First-principles data

With DFT-PBE, we obtain for CaFe2S4 (I41/amd) (at a pressure of 9 GPa) an a-axis lattice constant of 6.108 Å, a cell length c of 11.73 Å, a ρ of 4.250 g/cm³, an average nearest-neighbor distance of 2.324 Å, a shortest bond length from S to its first coordination sphere of 2.279 Å and a d_max from S to its first coordination shell of 2.286 Å.
Calculations on PbHfS3 (Pnma) (ε = -1.5% along [010], all other strain components zero) with DFT-PBE yield a calculated bandgap energy of 1.49 eV.
Calculations on BAlNP (R3m) with DFT (LDA) yield a volume of 11.2 Å³ per atom.
With LAK, we obtain for Pb2TiSnO6 (Fm-3m) a directionally averaged hole effective mass (harmonic mean) of 0.590 m0.
Calculations on a 2D sheet of TiSnS4 with LDA (VWN) yield a DOS near EF (about ±0.2 eV) of 0.151 states/eV per atom.
Calculations on Cs2NaF3 (P-3m1) with DFT-PBEsol yield a ρ of 4.492 g/cm³, an average nearest-neighbor distance of 2.722 Å, an a-axis lattice constant of 3.877 Å, a cell length c of 9.818 Å and an average distance from the F site to its first coordination shell of 2.724 Å.
Calculations on IrNiGeSi (Pm) with PET-MAD-S 1.6 (machine-learned potential) yield a volume of 13.8 Å³ per atom.
Calculations on Pb5C4Ge (Imm2) with PET-MAD-S 1.6 (machine-learned potential) yield a lowest zone-center optical phonon frequency (negative if imaginary) of 43.04 cm^-1.
As measured, unstrained LiTaO3 (R3c) has a volume of 10.57 Å³/atom (293 K, diffraction). With DFT-PBEsol, we obtain for ferroelectric LiTaO3 (R3c) (+1.6% uniaxial strain along [0001]) a volume of 10.6 Å³ per atom.
With DFT-PBE, we obtain for MgTiTa2O8 (P2) (remark: doubtful: it includes the strain energy of another functional's geometry) an enthalpy of formation of -2.91 eV/atom.
Calculations on rock salt CsBr (Fm-3m) with DFT-PBEsol yield a volume of 46.7 Å³ per atom.
With DFT-PBEsol, we obtain for SrCd2CO (P3m1) (at the lattice parameters of SrZn2CO) a DOS near EF (about ±0.2 eV) of 0.186 states/eV per atom.
Calculations on TaNb3C4 (Cmmm) with vdW-DF-cx (remark: doubtful: it includes the strain energy of another functional's geometry) yield an enthalpy of formation of -0.69 eV/atom.
Calculations on NaKCl2 (R-3m) (on the lattice of NaAgCl2) with DFT-PBE (remark: without LO-TO splitting) yield a highest optical phonon frequency at Γ of 218 cm^-1.
Calculations on LaNiGa2 (Cmmm) with DFT-PBEsol yield a volume of 19.2 Å³ per atom.
Experiment gives HfN (Fm-3m) a shear modulus of 202 GPa (cubic), a Young's modulus of 498 GPa (rock salt, orientation average from single-crystal elastic constants), a C11 of 679 GPa (rock salt) and a C12 of 119 GPa (295 K, neutron scattering). Calculations on delta-HfN with DFT (LDA) yield a DOS near EF (about ±0.2 eV) of 0.293 states/eV per atom, a mean Fermi speed of 11.24 10⁵ m/s, a VRH shear modulus G of 180.6 GPa, an E_VRH of 453.7 GPa, a c11 of 694.7 GPa and a c12 of 116.9 GPa.
With DFT-PBE, we obtain for BaNi2GeSn (I4mm) (uniaxial strain ε = +3% along [110]) an a-axis lattice constant of 4.422 Å, a cell length c of 11.45 Å, a ρ of 6.627 g/cm³, an average nearest-neighbor distance of 2.628 Å, a shortest bond length from Ba to its first coordination sphere of 3.471 Å and a d_max from Ba to its first coordination shell of 4.422 Å.
Experimentally, unstrained BaSe (Fm-3m) has a highest zone-centre phonon of 100 cm⁻¹ (infrared reflection TO mode). With DFT-PBEsol, we obtain for NaCl-type BaSe (biaxial ε∥ = -0.75%, (001) plane) (remark: without LO-TO splitting) a highest optical phonon frequency at Γ of 114 cm^-1.
With GW (G0W0@PBEsol), we obtain for RbKH4N2 (Pm) (uniaxial strain ε = +1.5% along [100]) a calculated bandgap energy of 4.53 eV.
Calculations on InAl2N3 (Cmc21) (+1.5% uniaxial strain along [001]) with DFT-r2SCAN yield an energy relative to the unstrained structure of 2.084 meV per atom and an applied uniaxial stress (σ > 0 for tension) of 3.812 GPa.
Calculations on SrSc2TiO6 (Imm2) with DFT-PBEsol (remark: without LO-TO splitting) yield a highest optical phonon frequency at Γ of 719 cm^-1.
Calculations on Ti2HfTa2Si5 (R3m) with PET-OMAD-S (machine-learned potential) yield a c44 of 97.69 GPa.
With DFT-PBE, we obtain for anatase (TiO2) an energy per atom referenced to the Pnma structure of -9.87 meV per atom.
Calculations on 1T-PtSe2 (P-3m1) (biaxial ε∥ = -1.5%, (0001) plane) with PBE+D3(BJ) yield a lowest zone-center optical phonon frequency (negative if imaginary) of 163.7 cm^-1.
With DFT-r2SCAN, we obtain for MnFeNi6 (Fm-3m) a magnetic moment per atom of 1.35 μB/atom.
With DFT-PBEsol, we obtain for SnZnSi2O6 (C2/c) (+1.5% biaxial strain in the (100) plane) an electron band mass of 1.03 m0.
With PBE+D3(BJ), we obtain for In3GaSe2S2 (P3m1) (at a pressure of 1.5 GPa) a lowest zone-center optical phonon frequency (negative if imaginary) of 26.06 cm^-1.
With DFT-PBE, we obtain for TiSi (Cmmm) a d_max from Ti to its first coordination shell of 2.832 Å.
Calculations on SrBaZr2O6 (P4/mmm) (on the lattice of SrPbZr2O6) with DFT-r2SCAN yield an average nearest-neighbor distance of 2.239 Å and a mean Ba-site bond distance (CN = 12) of 2.963 Å.
When unstrained CaF2 (fluorite, Fm-3m) is measured, the highest zone-centre phonon is 320 cm⁻¹ (Raman spectroscopy). With PBE+D3(BJ), we obtain for CaF2 (Fm-3m) (+0.5% uniaxial strain along [001]) (remark: without LO-TO splitting) a highest optical phonon frequency at Γ of 320 cm^-1.
With SevenNet-l3i5 (machine-learned potential), we obtain for Pd3Pt3Si2 (Pmmm) a VRH shear modulus G of 49.07 GPa and an E_VRH of 136.2 GPa.
With PBE0@PBE, we obtain for In3GaTe2S2 (P3m1) (+1.5% biaxial strain in (0001), no Poisson relaxation) a calculated bandgap energy of 1.38 eV.